Simulation summary

Compound & Space group & System & measured & Method & Remark & Volume per atom [Å3/atom] \\
\hline
Mo3S4 & R-3 & - & volume = 18.99 Å³/atom (diffraction) & r2SCAN & - & 19 \\
Sc$_{5}$Sb$_{4}$S & I4/m & - & - & WC & - & 23 \\
Ti4NbW3Cu4 & P-1 & at 10 GPa & - & HSE12s & - & 14 \\
CoAgCu3 & R3m & -1% biaxial strain in the (0001) plane & - & PBEsol & - & 12 \\
Ga$_{3}$In$_{2}$As$_{4}$Sb & R3m & - & - & PET-OMat-S (machine-learned potential) & - & 27 \\
As$_{4}$Te$_{5}$ & P2$_{1}$/m & - & - & rev-vdW-DF2 & - & 32 \\
Pd2Au3AgIn3 & P-62m & at 2.5 GPa & - & r2SCAN & - & 18 \\
HfAgScTe$_{4}$ & Imma & - & - & PET-MAD-S 1.6 (machine-learned potential) & - & 31 \\
Mn$_{2}$YB$_{6}$ & Immm & - & - & PBEsol & - & 9 \\
NbS2 & Pa-3 & - & - & LDA & - & 18 \\
SnNbTiHf & P4mm & - & - & HSE12 & - & 19 \\
Au$_{8}$Li$_{3}$ & C2/m & - & - & SevenNet-0 (machine-learned potential) & - & 17 \\
Sn$_{3}$Zr$_{2}$S$_{6}$Se$_{4}$ & P3m1 & - & - & rev-vdW-DF2 & - & 24 \\
Nb8Co3Cu & C222 & - & - & PBEsol & - & 15 \\
CoIrMnGe & F$\bar{4}$3m & - & - & LDA & - & 12 \\
NiSc$_{5}$ & C2/m & - & - & LDA & - & 20 \\
Sb$_{4}$Te$_{3}$ & R$\bar{3}$m & - & - & r2SCAN & - & 33 \\
SnPb$_{2}$Mg$_{2}$Se$_{5}$ & I4/mmm & 8 GPa & - & PET-OMAD-S (machine-learned potential) & - & 22 \\
Cr6PdGa & Pm-3 & - & - & PBEsol & - & 12 \\
Ag$_{2}$W$_{2}$NbAl$_{3}$ & Pmm2 & 3 GPa & - & r²SCAN+D3(BJ) & - & 16 \\
Ge7C & Pmm2 & +2% biaxial strain in the (010) plane & - & PBEsol & - & 20 \\
GeSn$_{2}$Zn$_{3}$O$_{6}$ & P4mm & - & - & r²SCAN+rVV10 & - & 15 \\
Cs3SF & Pm-3m & - & - & TM & - & 35 \\
Al$_{3}$AgNi$_{8}$ & P$\bar{6}$m2 & - & - & PBEsol & - & 12 \\
ZrPt$_{3}$O & Pm$\bar{3}$m & - & - & r²SCAN+rVV10 & - & 16 \\
LaPdSb & P63/mmc & - & - & r2SCAN & - & 26 \\
Zn$_{2}$Sn$_{3}$Te$_{5}$ & R$\bar{3}$m & 6 GPa & - & r2SCAN & - & 26 \\
TaTi3Co12 & Immm & at 4.5 GPa & - & r2SCAN & doubtful & 12 \\
Cu$_{3}$Co$_{5}$ & R$\bar{3}$m & - & - & EAM (force field) & - & 11 \\
delafossite CuScO$_{2}$ & R$\bar{3}$m & +3% (0001) biaxial strain & unstrained CuScO2 (R-3m): volume = 12.75 Å³/atom (diffraction) & HSE06 & - & 13 \\
anti-ThCr2Si2-type BiGd$_{2}$O$_{2}$ & - & +1% (001) biaxial strain & - & HSE12s & - & 21 \\
Ni$_{6}$Mn & R$\bar{3}$m & - & - & MACE-MPA-0 (machine-learned potential) & - & 11 \\